PBEsol predicts that Na2SrPbI6 in R3 has a theoretical lowest direct bandgap of 3.367 eV. r2SCAN predicts that zincblende MgSe (-1.5% biaxial strain in the (001) plane) has a theoretical lowest direct bandgap of 3.342 eV. When unstrained MgSe (zinc blende, F-43m) is measured, the band gap is 4.05 eV (300 K). TPSSh predicts that CuGaI4 in I-4 (on the lattice of CuAlI4) has a theoretical lowest direct bandgap of 2.631 eV. HISS predicts that BeAlB in F-43m (remark: doubtful) has a theoretical lowest direct bandgap of 3.235 eV. r2SCAN gives NaLi2SeCl in I4mm a theoretical lowest direct bandgap of 3.274 eV. PBEsol predicts that Na2YAsO4 in P2/m has a theoretical lowest direct bandgap of 1.956 eV. r²SCAN+D4 gives Ga2Al2N3P in Cmm2 a theoretical lowest direct bandgap of 0.445 eV. HSE06 predicts that MgSe2 in I4/mcm has a theoretical lowest direct bandgap of 1.011 eV. PBEsol0 predicts that ThOsH6 in R-3m has a theoretical lowest direct bandgap of 4.398 eV, an arithmetic mean of the Voigt and Reuss shear moduli of 70.60 GPa, a VRH Young's modulus of 176.3 GPa, a C11 of 250.5 GPa, a C12 of 69.15 GPa and a C13 of 65.73 GPa. HSE06+D3(BJ) predicts that In3GaSe2S2 in R3m (-1% biaxial strain in the (0001) plane) has a theoretical lowest direct bandgap of 1.702 eV, a strain energy E_s of 1.666 meV/atom and a mean in-plane stress (negative in compression) of -1.083 GPa. LDA gives ZrP2O6F2 in P-3m1 a theoretical lowest direct bandgap of 4.069 eV. HSE06 gives tetragonal SiS2 a theoretical lowest direct bandgap of 4.354 eV. PBEsol gives AlY2LuO6 in P3m1 a theoretical lowest direct bandgap of 3.294 eV. HSE06 gives Ba2Ag5LaSe5S in Cm a theoretical lowest direct bandgap of 2.134 eV. HSE12 predicts that Ag2ZnSiS2Se2 in Fmm2 has a theoretical lowest direct bandgap of 2.087 eV and a harmonic mean of the directional hole effective masses of 0.704 m0. DD-r²SCANH predicts that Ca2AgInTe4 in I-42m has a theoretical lowest direct bandgap of 2.555 eV. DD-r²SCANH predicts that YAuSe2 in R-3m (on the lattice of YAuS2) has a theoretical lowest direct bandgap of 3.444 eV. r²SCANh gives In2Al3As3P2 in Imm2 (at 8 GPa) a theoretical lowest direct bandgap of 2.004 eV. LAK predicts that Ba2HfZrO6 in Fm-3m has a theoretical lowest direct bandgap of 4.123 eV. HSE06+D3 predicts that H in I4/mmm (at 3 GPa) has a theoretical lowest direct bandgap of 10.26 eV. As measured, H2 (solid, P63/mmc) has an optical gap of 10.9 eV (electronic excitation threshold at zero pressure). GW (G0W0 from r²SCAN) predicts that BaSbO3 in R-3 (-0.75% biaxial strain in the (11-20) plane) has a theoretical lowest direct bandgap of 2.950 eV. As measured, unstrained BaSbO3 (breathing-distorted cubic perovskite, Fm-3m) has a smallest direct gap of 2.54 eV (powder, 300 K, diffuse reflectance spectroscopy). r²SCANh gives Ga2AlB3N2P4 in Cm (-0.75% biaxial strain in the (001) plane) a theoretical lowest direct bandgap of 0.965 eV. rSCAN predicts that Ge5Si in I-4m2 (+1.6% biaxial strain in the (001) plane, other dimensions held) has a theoretical lowest direct bandgap of 0.489 eV. vdW-DF3-opt2 predicts that SrO2 in Immm (at 5 GPa) has a theoretical lowest direct bandgap of 2.151 eV. HSE06+D3(BJ) gives Ge4S5Se3 in Pm a theoretical lowest direct bandgap of 0.785 eV. LDA gives RbHI2 in C2/c a theoretical lowest direct bandgap of 3.889 eV. HSE06 gives Sr2HfO4 in Pbam (+3% biaxial strain in the (001) plane) a theoretical lowest direct bandgap of 4.988 eV, a strain energy E_s of 19.66 meV/atom and a mean in-plane stress (negative in compression) of 6.722 GPa. GW (G0W0 from r²SCAN) predicts that Ge2Te5 in C2/m (on the lattice of Sn2Te5) has a theoretical lowest direct bandgap of 1.067 eV. HISS+SOC gives Li2LaBiTe4 in P2/m a theoretical lowest direct bandgap of 1.391 eV and a harmonic mean of the directional hole effective masses of 0.254 m0. HSE06+D3 predicts that AgCOBr in Pmn21 has a theoretical lowest direct bandgap of 4.257 eV. HSE06 gives AgInAt4 in I-4 (-1.6% biaxial strain in the (001) plane) a theoretical lowest direct bandgap of 2.092 eV. HSE06 gives Sc2InYN4 in P4mm a theoretical lowest direct bandgap of 1.415 eV.